Simulation summary

When Sb substituting for Sn (next to 3 S and 3 Se) in Pb3Sn2S4Se (Cm) (1 in 6) is calculated with DFT (PBE), the lattice constant a is 7.296 Å, the lattice constant b is 4.177 Å, the lattice constant c is 17.71 Å, the mean distance from the doped site to its 6 nearest neighbours is 2.878 Å and the change in volume per atom is -0.407 %.
When gallium substituting for titanium in TiPtS$_4$ (P$\bar{3}$m1) (on 1 of 4 sublattice sites) is calculated with PBE+D3(BJ), the lattice constant a is 3.510 Å, the lattice constant c is 10.13 Å, the mean distance from the doped site to its 6 nearest neighbours is 2.462 Å and the change in volume per atom is -0.963 %.
We ran DFT (r2SCAN) on Mg2SiGeO6 (R3) and found that its lattice constant a is 4.843 Å and its lattice constant c is 13.60 Å.
We ran DFT (r2SCAN) on gallium substituting for magnesium (site 3 of 3) in Mg$_6$ZnO$_7$ (C2/m) (on 1 of 18 sublattice sites) and found that its lattice constant a is 9.915 Å, its lattice constant b is 2.989 Å, its lattice constant c is 8.979 Å, its mean distance from the doped site to its 6 nearest neighbours is 2.131 Å and its change in volume per atom is 1.600 %.
When alpha-cristobalite SiO2 (P41212) is calculated with DFT (PBEsol), the lattice constant a is 5.027 Å, the lattice constant c is 7.005 Å, the density is 2.255 g/cm³, the mean distance to the nearest neighbour is 1.620 Å and the shortest distance between two atoms is 1.620 Å. Measurements on SiO2 (P41212) find a = 4.969, c = 6.926 Å (α-cristobalite, 303 K) and a density of 2.26 g/cm³ (cristobalite, X-ray density, phase in fly ash sintered at 1200 C, X-ray diffraction).
When silver substituting for platinum (6-fold site) in BaPt$_5$ (P6/mmm) (6.67% Ag substitution) is calculated with DFT (r2SCAN), the lattice constant a is 5.578 Å, the lattice constant c is 4.349 Å, the mean distance from the doped site to its 6 nearest neighbours is 2.759 Å and the change in volume per atom is 0.632 %.
We ran DFT (PBE) on Al$_6$PAs$_4$Sb (P3m1) and found that its lattice constant a is 4.083 Å and its lattice constant c is 20.04 Å.
When MnCoGa$_2$ (I4/mmm) is calculated with DFT (PBEsol), the lattice constant a is 3.875 Å and the lattice constant c is 6.606 Å.
We ran DFT (PBE) on Be3ZnS2Te2 (R3m) and found that its lattice constant a is 3.842 Å, its lattice constant c is 37.51 Å, its density is 4.276 g/cm³, its mean distance to the nearest neighbour is 2.286 Å and its shortest distance between two atoms is 2.088 Å.
When ZrSnS4 (Imma) is calculated with DFT (r2SCAN), the lattice constant a is 7.340 Å, the lattice constant b is 7.382 Å and the lattice constant c is 10.59 Å.
We ran DFT (PBEsol) on TiPdSi$_2$ (Pmc2$_1$) and found that its lattice constant a is 3.727 Å, its lattice constant b is 4.756 Å, its lattice constant c is 6.527 Å, its density is 6.041 g/cm³, its mean distance to the nearest neighbour is 2.440 Å and its shortest distance between two atoms is 2.433 Å.
We ran DFT-LDA on a (110) film of MgO (thickness ≈ 8 Å) and found that its lattice constant a is 3.199 Å, its lattice constant b is 4.524 Å, its mean distance to the nearest neighbour is 1.908 Å and its height between the outermost atoms is 6.294 Å.
We ran DFT (PBEsol) on ordered Rb$_{0.5}$K$_{0.5}$AsF$_6$ (P$\bar{1}$) and found that its lattice constant a is 4.998 Å, its lattice constant b is 5.001 Å and its lattice constant c is 10.03 Å.
We ran DFT (PBE) on YHfCoNi (Pmc2$_1$) and found that its lattice constant a is 4.222 Å, its lattice constant b is 5.143 Å, its lattice constant c is 6.582 Å, its density is 8.946 g/cm³, its mean distance to the nearest neighbour is 2.615 Å and its shortest distance between two atoms is 2.561 Å.
When TiVSi$_2$ (Immm) is calculated with DFT (PBEsol), the lattice constant a is 3.415 Å, the lattice constant b is 4.230 Å, the lattice constant c is 7.428 Å, the density is 4.798 g/cm³, the mean distance to the nearest neighbour is 2.515 Å and the shortest distance between two atoms is 2.508 Å.
When a (110) film of TiSi (thickness ≈ 7 Å) is calculated with DFT (PBE), the lattice constant a is 3.603 Å, the lattice constant b is 5.096 Å, the mean distance to the nearest neighbour is 2.516 Å and the height between the outermost atoms is 5.889 Å.
When Cu substituting for Pd in PdNiAuAg (Cm) (16.7% Cu) is calculated with DFT (PBE), the lattice constant a is 9.381 Å, the lattice constant b is 2.823 Å, the lattice constant c is 4.760 Å, the mean distance from the doped site to its 12 nearest neighbours is 2.761 Å and the change in volume per atom is -0.974 %.
We ran DFT (PBEsol) on antimony substituting for germanium in ordered Sn$_{0.25}$Ge$_{0.5}$Si$_{0.25}$O$_2$ (C2) (on 1 of 4 sublattice sites) and found that its lattice constant a is 6.888 Å, its lattice constant b is 7.109 Å, its lattice constant c is 7.801 Å, its mean distance from the doped site to its 4 nearest neighbours is 1.985 Å and its change in volume per atom is 4.159 %.
We ran DFT (PBEsol) on YIn$_2$Cu$_3$O$_6$ (C2/m) and found that its lattice constant a is 5.839 Å, its lattice constant b is 10.11 Å, its lattice constant c is 6.051 Å, its density is 5.945 g/cm³, its mean distance to the nearest neighbour is 1.914 Å and its β of the conventional cell is 108.8 °.
When Sb substituting for S (next to 4 Zn) in HgZn3S2Se2 (Amm2) (12.5% Sb) is calculated with DFT (PBEsol), the lattice constant a is 3.965 Å, the lattice constant b is 7.995 Å, the lattice constant c is 11.43 Å, the mean distance from the doped site to its 4 nearest neighbours is 2.580 Å and the change in volume per atom is 2.066 %.
When boron substituting for carbon (next to 6 Ti) in WTi$_3$C$_4$ (R$\bar{3}$m) (25% B substitution) is calculated with DFT (PBE), the lattice constant a is 3.080 Å, the lattice constant c is 30.73 Å, the mean distance from the doped site to its 6 nearest neighbours is 2.245 Å and the change in volume per atom is 2.811 %.
We ran DFT-LDA on Ba$_2$TiSnO$_6$ (Fm$\bar{3}$m) and found that its lattice constant a is 8.015 Å.
We ran DFT (r2SCAN) on beta-Ti3Au (Pm-3n) and found that its lattice constant a is 5.089 Å. Experiment gives it a = 5.095 Å (A15).
We ran DFT (PBE) on ZrAlN$_2$ (P$\bar{3}$m1) and found that its lattice constant a is 3.017 Å, its lattice constant c is 5.388 Å, its density is 5.715 g/cm³, its mean distance to the nearest neighbour is 2.153 Å and its mean distance from Zr to its 6 nearest neighbours is 2.315 Å.
When a sheet of InSbTe$_3$ is calculated with DFT (PBEsol), the lattice constant a is 4.247 Å, the lattice constant b is 7.340 Å, the mean distance to the nearest neighbour is 2.954 Å, the height between the outermost atoms is 7.065 Å and the mean distance from Te to its 3 nearest neighbours is 2.987 Å.
We ran DFT (PBEsol) on SrCaCu2O4 (P4/mmm) and found that its lattice constant a is 3.858 Å and its lattice constant c is 6.586 Å.
We ran DFT (PBEsol) on Al4PAs2Sb (R3m) and found that its lattice constant a is 4.062 Å and its lattice constant c is 39.92 Å.
We ran DFT (PBEsol) on Lu substituting for Ca in Ca3NbO4 (Pm-3m) (1 in 12) and found that its lattice constant a is 4.625 Å, its mean distance from the doped site to its 6 nearest neighbours is 2.251 Å and its change in volume per atom is -0.063 %.
When delafossite AgInO$_2$ (R$\bar{3}$m) is calculated with DFT (PBEsol), the lattice constant a is 3.283 Å, the lattice constant c is 18.81 Å, the density is 7.225 g/cm³, the mean distance to the nearest neighbour is 2.091 Å and the mean distance from In to its 6 nearest neighbours is 2.179 Å. Measurements on it find a = 3.276, c = 18.875 Å (3-layer polytype, powder X-ray diffraction).
When silver substituting for mercury in HgAlInS$_2$Se$_2$ (C2) (on 1 of 5 sublattice sites) is calculated with DFT (PBE), the lattice constant a is 8.065 Å, the lattice constant b is 11.19 Å, the lattice constant c is 5.717 Å, the mean distance from the doped site to its 4 nearest neighbours is 2.582 Å and the change in volume per atom is -0.450 %.
When a (110) film of SnPtTe$_4$ (roughly 11 Å in thickness, corresponding to a {100} face of the cubic parent) is calculated with DFT (PBEsol), the lattice constant a is 11.29 Å, the lattice constant b is 11.36 Å, the mean distance to the nearest neighbour is 2.690 Å and the height between the outermost atoms is 8.830 Å.
When bismuth substituting for hafnium in HfZrGeTiO$_8$ (I$\bar{4}$) (on 1 of 4 sublattice sites) is calculated with DFT (PBEsol), the lattice constant a is 4.919 Å, the lattice constant c is 10.54 Å, the mean distance from the doped site to its 8 nearest neighbours is 2.311 Å and the change in volume per atom is 1.772 %.